| Formula | Symmetry | Case | experiment | Theory | Remark | Result |
|---|---|---|---|---|---|---|
| hcp titanium | - | +5.4% [0001]/[1-100] shear strain | - | DFT-PBE | - | density of states within about 0.2 eV of the Fermi level 1.127 states/eV per atom; mean Fermi velocity 2.601 10⁵ m/s; energy relative to the unstrained cell 7.527 meV/atom; shear stress 2.362 GPa |
| BaPbH₆ | R-3m | external pressure of 4 GPa | - | WC | doubtful | density of states within about 0.2 eV of the Fermi level 0.028 states/eV per atom |
| TaWC2 | Pmm2 | +2% biaxial strain in the (001) plane, other dimensions held | - | DFT-PBE | - | density of states within about 0.2 eV of the Fermi level 0.655 states/eV per atom; mean Fermi velocity 3.517 10⁵ m/s; energy relative to the unstrained cell 22.05 meV/atom; mean in-plane stress, positive in tension 15.36 GPa |
| Pt4GeSi | C2/m | at 6 GPa | - | LDA (VWN) | - | density of states within about 0.2 eV of the Fermi level 0.244 states/eV per atom |
| V₄Fe₄CO | Pmmm | - | - | DFT-PBEsol | doubtful | density of states within about 0.2 eV of the Fermi level 1.179 states/eV per atom; spin polarisation near the Fermi level -27.79 %; largest spin moment on one atom 2.005 μB |
| HfTi4C2N3 | R3m | +0.5% biaxial strain in the (0001) plane | - | DFT-r2SCAN | - | density of states within about 0.2 eV of the Fermi level 0.279 states/eV per atom; energy relative to the unstrained cell 0.888 meV/atom; mean in-plane stress, positive in tension 2.998 GPa |
| TaRu₂Al | P4/mmm | - | - | DFT-r2SCAN | - | density of states within about 0.2 eV of the Fermi level 0.201 states/eV per atom; mean Fermi velocity 5.041 10⁵ m/s; shear modulus (Hill average) 135.0 GPa; Young's modulus (Hill average) 342.2 GPa; elastic constant C11 439.3 GPa; elastic constant C12 151.3 GPa |
| TiW | Cmmm | - | - | DFT-r2SCAN | - | density of states within about 0.2 eV of the Fermi level 1.313 states/eV per atom; mean Fermi velocity 4.210 10⁵ m/s |
| rutile WO2 | P42/mnm | -2% biaxial strain in the (110) plane | - | optB88-vdW | - | density of states within about 0.2 eV of the Fermi level 0.223 states/eV per atom |
| ordered ZrS₀.₅Se₁.₅ | - | sheet, cell parameters taken from Mo₂SSe₃ | - | DFT-PBE | doubtful | density of states within about 0.2 eV of the Fermi level 0.415 states/eV per atom |
| CaMn₂Ge₂ | I4/mmm | - | ordered moment 2.67 μB (for Mn, 2 K, neutron powder diffraction) | DFT (LDA) | - | density of states within about 0.2 eV of the Fermi level 0.632 states/eV per atom; spin polarisation near the Fermi level -18.62 %; largest spin moment on one atom 1.871 μB |
| CoNiRu | Imm2 | - | - | DFT-PBEsol | - | density of states within about 0.2 eV of the Fermi level 1.249 states/eV per atom; mean Fermi velocity 2.501 10⁵ m/s |
| NbMo | R-3m | - | - | DFT-r2SCAN | - | density of states within about 0.2 eV of the Fermi level 0.858 states/eV per atom |
| IrOS | P3m1 | - | - | rev-vdW-DF2 | - | density of states within about 0.2 eV of the Fermi level 0.966 states/eV per atom; mean Fermi velocity 2.104 10⁵ m/s |
| HfAgGe | I4/mmm | - | - | DFT-PBEsol | - | density of states within about 0.2 eV of the Fermi level 0.242 states/eV per atom |
| FeCo₂NiB₄ | Pm | -4.5% biaxial strain in (100), no Poisson relaxation | - | revPBE | - | density of states within about 0.2 eV of the Fermi level 0.255 states/eV per atom; spin polarisation near the Fermi level -24.49 %; largest spin moment on one atom 0.251 μB |
| MnFeCo₃Ni₃ | P4mm | - | - | DFT-PBE | - | density of states within about 0.2 eV of the Fermi level 1.015 states/eV per atom; spin polarisation near the Fermi level -30.90 %; largest spin moment on one atom 3.123 μB |
| HfNbC₂ | P-6m2 | - | - | DFT-PBEsol | - | density of states within about 0.2 eV of the Fermi level 0.689 states/eV per atom; mean Fermi velocity 3.065 10⁵ m/s |
| Co₂Cu₃Al₂ | R3m | - | - | DFT-PBEsol | - | density of states within about 0.2 eV of the Fermi level 0.753 states/eV per atom; spin polarisation near the Fermi level -49.23 %; largest spin moment on one atom 1.622 μB |
| HfN | F-43m | +2.4% biaxial strain in the (001) plane, other dimensions held | - | PW91 | - | density of states within about 0.2 eV of the Fermi level 0.346 states/eV per atom; mean Fermi velocity 7.104 10⁵ m/s; energy relative to the unstrained cell 22.13 meV/atom; mean in-plane stress, positive in tension 9.667 GPa |
| MnZn₃ | Pm-3m | - | MnZn3 (α): ordered moment 2.5 μB (for Mn, neutron diffraction) | DFT-PBE | not the ground state | density of states within about 0.2 eV of the Fermi level 0.572 states/eV per atom; mean Fermi velocity 5.031 10⁵ m/s; spin polarisation near the Fermi level -27.95 %; largest spin moment on one atom 2.791 μB |
| CsCl-type osmium monosilicide | - | - | - | DFT-PBEsol | - | density of states within about 0.2 eV of the Fermi level 0.138 states/eV per atom; energy relative to the P213 structure -8.87 meV/atom |
| TaHfWC₃ | I4mm | - | - | DFT-r2SCAN | - | density of states within about 0.2 eV of the Fermi level 0.326 states/eV per atom |
| HfNbNi₆ | P-6m2 | cell parameters taken from HfZrNi₆ | - | DFT-PBE | - | density of states within about 0.2 eV of the Fermi level 0.631 states/eV per atom |
| Sb4As3I3 | Cm | - | - | DFT-r2SCAN | - | density of states within about 0.2 eV of the Fermi level 0.118 states/eV per atom |
| AgIn | P-6m2 | +4.5% biaxial strain in (0001), no Poisson relaxation | - | DFT-PBE | - | density of states within about 0.2 eV of the Fermi level 0.326 states/eV per atom; mean Fermi velocity 11.20 10⁵ m/s; energy relative to the unstrained cell 25.66 meV/atom; mean in-plane stress, positive in tension 3.823 GPa |
| CoAgAl₂ | P4/mmm | -3.6% isotropic strain within the (001) plane | - | DFT-PBEsol | - | density of states within about 0.2 eV of the Fermi level 0.414 states/eV per atom; mean Fermi velocity 5.547 10⁵ m/s; spin polarisation near the Fermi level 25.25 %; largest spin moment on one atom 0.348 μB; energy relative to the unstrained cell 15.32 meV/atom; mean in-plane stress, positive in tension -5.349 GPa |
| ordered W₀.₅Mo₀.₅GeSi | Amm2 | - | - | DFT-PBE | - | density of states within about 0.2 eV of the Fermi level 0.153 states/eV per atom |
| Ta₂W₂C₃N | Fmm2 | -4.5% biaxial strain in (001), no Poisson relaxation | - | DFT-PBE | - | density of states within about 0.2 eV of the Fermi level 0.333 states/eV per atom; energy relative to the unstrained cell 137.4 meV/atom; mean in-plane stress, positive in tension -49.56 GPa |
| Sc₃V₃Tl₂C₂ | P-4m2 | +1% biaxial strain in (110), no Poisson relaxation | - | DFT (LDA) | - | density of states within about 0.2 eV of the Fermi level 0.627 states/eV per atom; spin polarisation near the Fermi level -1.77 %; largest spin moment on one atom 1.225 μB |
| Ta₂IrCo₅ | Amm2 | -3.6% isotropic strain within the (010) plane | - | WC | - | density of states within about 0.2 eV of the Fermi level 0.935 states/eV per atom |
| AlSbP₂Br₂ | P2/m | external pressure of 2 GPa | - | DFT-PBEsol | - | density of states within about 0.2 eV of the Fermi level 0.230 states/eV per atom |